Calculations on SnGe2O6 [No. 5] (ε_biax = +1% in the (010) plane) with DFT (PBE) yield a volume of 15.8 Å3/atom.

Calculations on Hf2TiVO8 [No. 10] with SevenNet-0 (machine-learned potential) yield a Hill-averaged shear modulus GH of 85.57 GPa, a VRH-averaged elastic modulus E of 227.0 GPa, a ν (Hill average) of 0.326, a longitudinal sound speed in the polycrystalline material of 6.911 km/s, a polycrystalline transverse sound velocity of 3.510 km/s and a Debye temperature ΘD from the average sound velocity of 516.9 K.

Calculations on a 2D slab of ordered In0.5Ga0.5S with DFT (PBEsol) (remark: without LO-TO splitting) yield a highest-frequency Γ mode without LO–TO splitting of 334 cm⁻¹.

Calculations on TiWN2 [No. 187] (ordered P-6m2 structure with 25% unlike-atom pairs) with MS2 (remark: doubtful: it includes the strain energy of another functional's geometry) yield an energy per atom referenced to the P-6m2-ordered phase with 8% unlike pairs of -193.5 meV per atom.

With WC, we obtain for MoRu4 [No. 187] (ε_biax = -1% in the (0001) plane) a density of states within about 0.2 eV of the Fermi energy of 0.937 states/eV per atom.

Calculations on CsTlCrO3 [No. 63] with r2SCAN meta-GGA yield a maximum atom-resolved spin moment of 1.930 Bohr magnetons.

With DFT (PBE), we obtain for Cs2MnNiI6 [No. 164] a formation energy of -0.92 eV/atom.

Calculations on HfZrS4 [P2/m] (+2% biaxial strain in the (100) plane) with SevenNet-0+D3(BJ) (machine-learned potential) yield an energy difference ΔE with respect to the unstrained lattice of 8.273 meV per atom and an average in-plane stress (tensile positive) of 3.010 GPa.

With DFT (PBEsol), we obtain for Ta2W2MoN5 [No. 156] (ε_biax = +1.6% in the (0001) plane) a lattice strain Δd/d0 of the (0001) planes of -0.925 %.

Calculations on a 2D slab of WMoS2Se2 (ε_biax = +0.8% in plane) with PBE+rVV10L yield a theoretical direct gap Eg,dir of 1.531 eV.

With PET-OMat-S (machine-learned potential), we obtain for WMoN3F3 [No. 8] a Hill-averaged shear modulus GH of 43.71 GPa, a VRH-averaged elastic modulus E of 112.8 GPa, a ν (Hill average) of 0.290, a longitudinal sound speed in the polycrystalline material of 5.497 km/s, a polycrystalline transverse sound velocity of 2.989 km/s and a Debye temperature ΘD from the average sound velocity of 393.4 K.

Calculations on MnFePtNi [Pmmm] with DFT (PBE) (remark: not the ground state) yield a density of states within about 0.2 eV of the Fermi energy of 1.078 states/eV per atom, a mean magnitude of the group velocity on the Fermi surface of 3.023 10⁵ m/s, a degree of spin polarisation around EF of 28.98 % and a maximum atom-resolved spin moment of 2.584 Bohr magnetons.

With AM05, we obtain for ordered AlAs0.75Sb0.25 [No. 156] a formation energy of -0.29 eV/atom.

Calculations on cubic GeTiO3 with DFT (PBEsol) yield a unit-cell parameter a of 3.840 angstrom, a D_calc of 4.942 g/cc and a mean distance to the closest neighbouring atom of 2.079 angstrom.

With DFT (PBE), we obtain for PtIrGeSi [P4mm] (on the lattice of PtNiGeSi) a theoretical E_gap of 0.00 eV.

Calculations on Pb3Hg2Te5 [No. 12] with r2SCAN meta-GGA yield a volume of 32.2 Å3/atom.

With GLLB-SC, we obtain for CdPbO2 [No. 99] (pressurized to 4.5 GPa) a theoretical E_gap of 2.28 eV.

Calculations on aluminium (Al) [No. 225] with DFT (PBEsol) yield a volume of 16.2 Å3/atom. Measurements on it find a volume of 16.41 Å³/atom (diffraction).

Calculations on wurtzite indium monoantimonide [No. 186] with DFT (PBE) (remark: doubtful) yield an elastic constant C44 of 15.60 GPa, a ν (Hill average) of 0.288, a theoretical Vickers hardness (Hv, empirical model) of 2.829 GPa, a longitudinal sound speed in the polycrystalline material of 3.398 km/s, a polycrystalline transverse sound velocity of 1.855 km/s and a Debye temperature ΘD from the average sound velocity of 186.4 K. Experiment gives InSb (F-43m) a Poisson's ratio of 0.298 (isotropic average of measured elastic constants), a Knoop hardness of 2.2 GPa, a longitudinal speed of sound of 3.59 km/s (293 K), a transverse speed of sound of 1.91 km/s (293 K) and a Debye temperature of 200 K (calorimetric, limit at 0 K).

Calculations on MgCu2SiSe4 [No. 31] (-4.5% strain along [100], no Poisson relaxation) with DFT (PBEsol) yield an electron effective mass m* of 0.13 mₑ.

With EAM (force field), we obtain for ordered W0.5Mo0.5 [No. 65] (ε_biax = -1% in the (001) plane) an energy difference ΔE with respect to the unstrained lattice of 5.180 meV per atom and an average in-plane stress (tensile positive) of -5.364 GPa.

Calculations on MoFeSn [No. 194] ((0001) in-plane biaxial strain of -3%, no out-of-plane cell relaxation) with DFT (PBEsol) yield a magnetization M of 0.00 Bohr magnetons per atom.

Calculations on TaGeSi [No. 153] with MS2 yield a theoretical E_gap of 0.00 eV. Experimentally, TaGeSi (phase not stated) has a band gap of 0 eV (metallic, no gap).

Calculations on HfSiO4 [Ima2] (+0.5% uniaxial strain along [100]) with DFT (PBE) (remark: doubtful) yield a mh* (harmonic average over directions) of 2.268 mₑ.

With SevenNet-l3i5 (machine-learned potential), we obtain for Li2TaNbO6 [No. 123] a wavenumber of the lowest-lying optical phonon at the Brillouin zone centre (negative if imaginary) of -234.7 cm⁻¹.

Calculations on rutile hafnium(IV) oxide [No. 136] (+2.4% axial strain in the [100] direction) with PET-OMAD-S+D3(BJ) (machine-learned potential) yield an energy difference ΔE with respect to the unstrained lattice of 2.443 meV per atom and a σ_uniaxial (tensile > 0) of 3.104 GPa.

With DFT (PBE), we obtain for LaPt2GeSi [Pmm2] a formation energy of -1.01 eV/atom.

With PBE+U, we obtain for Ca4Fe9O17 [C2] a volume of 12.2 Å3/atom.

With r2SCAN meta-GGA, we obtain for a 2D slab of bismuth sulphide (Bi2S3) (ε_biax = -2% in plane) a theoretical E_gap of 1.62 eV.

Calculations on ZnCdSc4O8 [No. 216] with MACE-MPA-0 (machine-learned potential) yield a formation energy of -3.01 eV/atom.

With PW91, we obtain for Sr2AlTaO6 [P4/mmm] (on the lattice of Sr2ScTaO6) an electron effective mass m* of 0.44 mₑ.

With PET-OMat-S (machine-learned potential), we obtain for CaMgAgN [No. 216] a wavenumber of the lowest-lying optical phonon at the Brillouin zone centre (negative if imaginary) of -191.0 cm⁻¹.